Computed values

Q: What does DFT (PBEsol) give for rock-salt LaSb (Fm-3m) (+1.5% biaxial strain in the (001) plane) (remark: without LO-TO splitting)?
A: The highest phonon wavenumber at q = 0 (without LO–TO splitting) is 136 1/cm.

Q: What does MACE-MPA-0+D3(BJ) (machine-learned potential) give for Mo2SSe2Te (P3m1, no. 156) (remark: without LO-TO splitting)?
A: The highest phonon wavenumber at q = 0 (without LO–TO splitting) is 413 1/cm.

Q: What does DFT-LDA give for In2SeS (R3m, no. 160)?
A: The hole effective mass mh* harmonically averaged over directions is 0.171 m0.

Task: estimate the rigid-ion Morse (force field) result for MgCoO2 (R-3m, no. 166) (remark: without LO-TO splitting).
Answer: highest phonon wavenumber at q = 0 (without LO–TO splitting) 683 1/cm

Q: What does DFT (PBEsol) give for AlTaC2 (P4/mmm, no. 123)?
A: The ΔEf is -0.1 eV/atom.

Task: estimate the PBE+D3(BJ) result for tetragonal BaO2 (I4/mmm).
Answer: volume per atom 17 Å^3/atom
Experimentally, it has a volume of 16.52 Å³/atom (diffraction).

Task: estimate the optB86b-vdW result for CuAl5 (P-3m1, no. 164) (under uniaxial strain of -4.5% in the [0001] direction, other dimensions fixed).
Answer: electronic density of states near the Fermi level (within about 0.4 eV) 0.347 states/eV per atom, elastic strain energy 13.85 meV atom⁻¹ and uniaxial stress (tension positive) -5.969 GPa

Task: estimate the DFT (PBEsol) result for CsSnBr2I (Amm2) (+2% uniaxial strain along [001], other dimensions held).
Answer: computed bandgap 0.2 eV
Experiment gives unstrained CsSnBr2I (phase not stated) an optical gap of 1.65 eV (Tauc plot).

Q: What does MACE-MPA-0 (machine-learned potential) give for LiAg3O2 (R-3m, no. 166)?
A: The bulk modulus K is 60 GPa.

Q: What does MACE-MPA-0 (machine-learned potential) give for Ge5S2Se3 (C2/m, no. 12) (at 0.5 gigapascals)?
A: The volume per atom is 22 Å^3/atom.

Q: What does DFT (PBEsol) give for PtGe (F-43m) (on the lattice of SnGe) (remark: without LO-TO splitting)?
A: The highest phonon wavenumber at q = 0 (without LO–TO splitting) is 112 1/cm.

Q: What does DFT (PBE) give for Sn2Si5Ge (P3m1)?
A: The volume per atom is 24 Å^3/atom.

Q: What does PBE+U give for CaAgMnF6 (C2/c, no. 15)?
A: The computed Eg sampled on the k-grid (possibly larger than the full-zone gap, set to 0 when less than 0.1 eV) is 0.78 eV.

Q: What does DFT (PBE) give for MoRe (R-3m, no. 166)?
A: The ρ_calc is 15.20 g/cm³, the mean NN distance is 2.790 Å, the a-axis lattice constant is 2.790 Å, the c lattice constant is 13.72 Å and the minimum nearest-neighbour distance for Mo is 2.790 Å.

Task: estimate the DFT (PBEsol) result for In2CO3 (P63/mcm, no. 193).
Answer: electronic density of states near the Fermi level (within about 0.4 eV) 0.079 states/eV per atom

Task: estimate the DFT (PBEsol) result for grattarolaite (Fe3PO7) (biaxially strained by -0.75% in the (0001) plane) (remark: not the ground state).
Answer: strain component in the direction normal to (0001) 0.758 %

Task: estimate the PW91 result for hafnium titanate (Cm, no. 8) (remark: doubtful).
Answer: electron effective mass 6.26 m0

Task: estimate the PET-MAD-S 1.6 (machine-learned potential) result for rhombohedral germanium selenide (R3m, no. 160) (remark: doubtful: it relaxed to a cell whose proportions differ from the given one's by over 8%; without LO-TO splitting).
Answer: highest phonon wavenumber at q = 0 (without LO–TO splitting) 173 1/cm
In the lab, GeSe (gamma, hexagonal layered, P63mc) shows a highest zone-centre phonon of 269 cm⁻¹ (Raman spectroscopy).

Q: What does DFT (PBEsol) give for a two-dimensional crystal of ZrSnS4 (uniaxially strained in-plane by +2%, normal to a shortest lattice vector)?
A: The lowest zone-center optical phonon frequency (negative if imaginary) is 22.05 1/cm.

Task: estimate the DFT (PBE) result for ScInSe3 (Cm, no. 8).
Answer: hole effective mass mh* harmonically averaged over directions 0.440 m0

Q: What does LDA (VWN) give for HfZrV2S8 (P2/m) (spins ferromagnetic)?
A: The magnetic moment is 0.1 μ_B/atom.

Task: estimate the DFT (PBEsol) result for ZrW3Si4 (Pmm2).
Answer: electronic density of states near the Fermi level (within about 0.2 eV) 0.430 states/eV per atom

Q: What does GFN1-xTB (tight binding) give for γ-copper(I) iodide (F-43m, no. 216) (biaxially strained by -1.5% in the (111) plane)?
A: The electron effective mass is 0.16 m0.
As measured, unstrained CuI (F-43m) has an electron mass of 0.3 m_e (from emission band temperature shift, exciton-electron collision emission).

Task: estimate the SevenNet-l3i5 (machine-learned potential) result for MnCoTe2 (Pmma, no. 51).
Answer: volume per atom 17 Å^3/atom